When ordered AlP0.5Sb0.5 [P3m1, No. 156] (at 0.5 GPa) is calculated with PET-MAD-S 1.6 (machine-learned potential), the mean atomic volume is 24.6 Å³ per atom.
When face-centered cubic palladium (at 4 GPa) is calculated with r2SCAN meta-GGA, the mean atomic volume is 14.6 Å³ per atom. Experimentally, Pd (Fm-3m) at ambient pressure has a volume of 14.75 Å³/atom (diffraction).